crystal, symmetry, system, theory, remark, result, expt.
rhombohedral magnesium zirconium trioxide, R3c, -, DFT (r2SCAN), -, "maximum electromechanical coupling coefficient k_t² 0.8 %; d33,max 4.1 pC/N; largest e33 over all crystal orientations 0.55 C/m2; highest e31,f of a substrate-clamped film 1.01 C/m2; maximum longitudinal piezoelectric voltage coefficient 24.5 mV m/N; highest thin-film figure of merit for energy harvesting (e31,f²/ε) 6.2 GPa", -
monoclinic Cu5Sn2Te7, C2, -, DFT (r2SCAN), -, width of the energy window where the principal components of Re ε differ in sign 0.00 eV; chroma C* 4; lightness L* 59.9; color coordinate a* 2; yellowness (b*) -4; lowest plasma energy ħω_p over all polarisations 2.05 eV, -
Ge3Si13, P1, -, DFT (r2SCAN), -, atomic volume 20.6 Å^3/atom, -
hexagonal V2GeC, P63/mmc, -, "phonons alone in r²SCAN, at 300 K", -, electronic mean free path ℓ at T = 300 K calculated with r²SCAN 4.6 nm, -
orthorhombic Hf2ZnN, Cmcm, -, "Meep, on r²SCAN", -, wire grid polarizer contrast ratio at 248 nm 24.8 dB; wire grid polarizer transmission (248 nm) 44 %, -
hexagonal iron monogermanide, -, -, DFT (r2SCAN), -, ΔHf 0.01 eV per atom, -
stannite copper cadmium germanium sulfide, -, -, hybrid DFT (HSE06), -, theoretical electronic band gap 1.60 eV, "Cu2CdGeS4 (wurtz-stannite, Pmn21): band gap 2.0 eV (300 K, average or recommended value)"
double perovskite Ba2NiMoO6, -, -, Boltzmann equation in r²SCAN+U, without scattering by spins, "r2SCAN+U Boltzmann-transport phonon thermal conductivity anisotropy factor (highest/lowest direction) at T = 300 K 1.00; lowest directional κL at 300 K (r2SCAN+U, phonon BTE) 6.58 W/(m·K); κl,avg (300 K, phonon BTE, r2SCAN+U) 6.58 W/(m·K); mean phonon thermal conductivity κph at 300 K and 20 nm grain size calculated using r2SCAN with a Hubbard U correction 3.0 W/(m·K)", -
cubic PtAlGe, F-43m, -, DFT (r2SCAN), -, modulus of elasticity in shear 31 GPa; elastic modulus 87 GPa, -
orthorhombic Sm11Ni4In9, Cmmm, -, "Meep, on r²SCAN", -, dense-line contrast of the mask 93.0 %; best focus (BF) difference between two pitches on the photomask 13.4 nm, -
Zr3O, Cmmm, -, DFT (r2SCAN), -, bulk elastic modulus 134 GPa, -
AgZnMn4Se8, F-43m, -, DFT (r2SCAN), -, maximum on-site magnetic moment 3.86 Bohr magnetons; μ0M 0.57 T; absolute DOS spin polarization at EF 100 %; FM stabilisation energy against the most favourable competing order 64 meV per magnetic atom, -
cubic ordered In0.875Al0.125As, F-43m, "temperature: 900, bands: hse06", "Boltzmann transport with scattering in proportion to the density of states (r²SCAN's bands fitted to HSE06's, with spin-orbit coupling)", -, undoped Seebeck coefficient at 900 K (scattering rate proportional to the DOS) -311 μV K⁻¹, -
monoclinic Tm2CuO4, P21/c, -, r²SCAN+U, -, atomic volume 11.9 Å^3/atom, -
tetragonal ScHfZr4Ge4, P4/m, -, DFT (r2SCAN), -, magnetic moment 0.09 μB/atom, -
rhombohedral MgPdF6, R-3, -, DFT (r2SCAN), -, volumetric mass density 4.24 g/cm^3; energy above the lowest-energy combination of other phases -69 meV per atom; cohesive energy per atom 3.74 eV per atom, "density 4.21 g/cm³ (LiSbF6 type, X-ray)"
monoclinic Mg2CdTe3, Cc, -, Boltzmann equation in r²SCAN+rVV10, -, ratio of the largest to the smallest principal lattice thermal conductivity at 300 K in r2SCAN with van der Waals interactions 1.11; minimum over directions of the lattice thermal conductivity (LTC) at 300 K using r²SCAN with a dispersion correction 4.32 W/(m·K); mean relative phonon linewidth at 300 K (dispersion-corrected r2SCAN) 1.2 %; Tr(κL)/3 at 300 K from DFT (r2SCAN) and the Boltzmann transport equation 4.50 W/(m·K), -
cubic La4Re6O19, I23, -, DFT (r2SCAN), -, magnetic moment 0.00 μB/atom, -
AuCu3-type lanthanum tristannide, -, -, r²SCAN+rVV10, -, volumetric mass density 7.55 g/cm^3; energy above the lowest-energy combination of other phases -9 meV per atom; cohesive energy per atom 4.27 eV per atom; electronic density of states at the Fermi level N(EF) 0.70 per eV per atom, -
orthorhombic Pt3Pb2Te2, Pmmn, -, G0W0@r²SCAN, -, G0W0 quasiparticle lifetime of electrons 2 eV above the Fermi level 7.9 fs; G0W0 electron inelastic scattering length at 2 eV 3.7 nm; G0W0 electron inelastic scattering length at 5 eV 1.26 nm; inelastic lifetime τ of 2 eV holes in the G0W0 approximation 7.9 fs; inelastic scattering length of holes at 2 eV in the G0W0 approximation 1.4 nm, -
rhombohedral Tl2Nb3Se6, R32, -, DFT (r2SCAN), -, modulus of elasticity in shear 30 GPa; elastic modulus 76 GPa, -
monoclinic ZnFeGe2O6, C2/c, -, r²SCAN+U, -, magnetic moment 0.00 μB/atom, -
orthorhombic ScAsS, Pnma, (210)-oriented surface, r²SCAN+rVV10, -, surface energy 0.82 J/m^2, -
rhombohedral Bi2TeS2, R3m, -, r²SCAN+rVV10, -, bulk elastic modulus 34 GPa, -
ScHf3Zr2, P-62m, (20-21) surface, DFT (r2SCAN), -, surface energy 1.99 J/m^2, -
K2CdSnO4, C2, -, DD-RSH-CAM with spin-orbit coupling, -, theoretical electronic band gap 4.94 eV, -
tetragonal CuCrTeO6, P42nm, temperature: 300, Boltzmann equation in the hybrid HSE06, -, "average phonon linewidth as a percentage of frequency at 300 K from a BTE calculation at the HSE06 level 0.69 %; ratio of coherences' conductivity κC to total lattice thermal conductivity at 300 K (Boltzmann equation, HSE06) 1.09 %", -
cubic MgCr4S8, F-43m, -, DFT (r2SCAN), -, atomic volume 18.8 Å^3/atom, -
B, Pnnm, -, DFT (r2SCAN), -, atomic volume 7.0 Å^3/atom, B (R-3m): volume 7.32 Å³/atom (diffraction)
pyrochlore La2Hf2O7, Fd-3m, -, DFT (r2SCAN), without LO-TO splitting, ω_max(Γ) 756 cm⁻¹, "highest zone-centre phonon 755 cm⁻¹ (pyrochlore, powder, highest Raman-active mode, F2g, Raman spectroscopy)"
triclinic Zr3V4Fe2, P-1, -, DFT (r2SCAN), -, ΔHf -0.07 eV per atom, -
Dy2Hg3Sn3, Pmmm, -, DFT (PBEsol), -, resistivity of a square wire of width 8 nm at 300 K 35.9 μΩ cm, -